{"compound": "ZnTi2Te4", "space_group": "C2/m", "method": "r2SCAN meta-GGA", "volume [A^3/atom]": 25.0}
{"compound": "Sc2Ni4AlSi3", "space_group": "P-4m2", "system": "+3.38% shear, axes [110] and [001]", "method": "r2SCAN meta-GGA", "electronic density of states near the Fermi level (within about 0.2 eV) [states/eV per atom]": 0.539, "strain energy [meV per atom]": 3.569, "σ_shear [GPa]": 2.397}
{"compound": "IrIn6O12", "space_group": "R-3", "system": "-0.5% uniaxial strain along [0001]", "method": "N12", "calculated VBM–CBM gap [eV]": 0.00}
{"compound": "Sc4In3N7", "space_group": "I4/mmm", "system": "I4/mmm ordered phase, 19% dissimilar pairs", "method": "GGA-PBEsol", "volume [A^3/atom]": 11.8}
{"compound": "V3GaC", "space_group": "Pm-3m", "method": "HSE06 hybrid DFT", "remark": "doubtful", "frequency of the lowest Γ-point optical mode (negative values denote imaginary frequencies) [cm^-1]": 177.8}
{"compound": "Fe7InN2", "space_group": "Fm-3m", "system": "(001)-plane biaxial strain: +1.5%", "method": "GGA-PBEsol", "calculated VBM–CBM gap [eV]": 0.00}
{"compound": "MgCePt2P2", "space_group": "P-3m1", "method": "DFT-LDA", "volume [A^3/atom]": 17.2}
{"compound": "gray As", "space_group": "R-3m", "system": "at 2 GPa", "method": "HSE12s", "electronic density of states near the Fermi level (within about 0.2 eV) [states/eV per atom]": 0.040}
{"compound": "Al4CO4", "space_group": "Cmc2_1", "method": "DFT-LDA", "remark": "doubtful: it includes the strain energy of another functional's geometry", "formation energy [eV/atom]": -2.56, "expt.": "formation enthalpy -2303 kJ/mol (powder, 298.15 K, vapour pressure measurements)"}
{"compound": "Pb3HgSe2Te2", "space_group": "Amm2", "method": "sX-LDA", "calculated VBM–CBM gap [eV]": 0.50}
{"compound": "KSc2NbO6", "space_group": "R3", "method": "DD-PBE0", "energy at which optical absorption first reaches 10 per micrometre [eV]": 5.760, "reflectivity R(λ = 589 nm) [%]": 11.21, "n(589 nm)": 2.007, "589 nm extinction coefficient": 0.000, "n(193 nm)": 2.590, "193 nm extinction coefficient": 0.476}
{"compound": "BaCo2As2", "space_group": "I4/mmm", "method": "DFT-LDA", "volume [A^3/atom]": 18.3}